Simulation summary

[hybrid DFT (HSE06)] Na₂AlNiO₄ (sodium aluminum nickel oxide) (P2/m) (remark: not the ground state): computed band gap = 1.40 eV
[hybrid DFT (HSE06)] Sn3Ge12C (P3m1) (remark: doubtful: it includes the strain energy of another functional's geometry): energy of formation = 0.28 eV per atom
[hybrid DFT (HSE06)] RaPtCl6 (R-3m): onset of strong absorption (10 per μm) = 3.607 eV, reflectance at 589 nm = 12.29 %, refractive index at 589 nm = 2.080, extinction coefficient at 589 nm = 0.000, refractive index at 193 nm = 1.644, extinction coefficient at 193 nm = 0.696
[DFT (r2SCAN)] Mo-Co-Ni-Ru compound Mo₄Co₂NiRu (Pmm2): density of states within about 0.4 eV of the Fermi level = 0.971 states/eV per atom
[DFT (r2SCAN)] Ba2BiSbO6 (R-3): volume = 15.7 Å³ per atom [observed: volume = 15.66 Å³/atom (diffraction)]
[PBEsol+DMFT] Ta5Cr2 (R-3m): largest lasting moment of a d shell in the paramagnet = 0.287 μB, largest instantaneous moment of a d shell = 1.919 μB, mass enhancement of the quasiparticles = 1.124
[PET-OMat-S (machine-learned potential)] LaIn2BiTe4 (P2/m): energy of formation = -0.65 eV per atom
[DFT (r2SCAN)] IrCo3Ni (Imm2), -1% biaxial strain in the (010) plane: net moment = 0.00 μB per atom
[HSEsol] Nb2C (P-3m1): computed band gap = 0.00 eV [observed: NbC0.5 (alloy, orthorhombic): band gap = 0 eV (a metal, no gap)]
[DFT (PBEsol)] Ta-W compound Ta₂W₅ (C2/m): energy of formation = -0.09 eV per atom
[DFT (r2SCAN)] GeSi₁₃ (Cm), -1.6% uniaxial strain parallel to [010]: volume = 20.1 Å³ per atom
[DFT (PBEsol)] NbFe2Co8 (C2/m), +3.6% shear strain between [010] and [100]: density of states within about 0.4 eV of the Fermi level = 1.181 states/eV per atom, spin polarisation near the Fermi level = -29.05 %, largest spin moment on one atom = 2.425 μB, energy relative to the unstrained cell = 6.555 meV/atom, shear stress = 5.339 GPa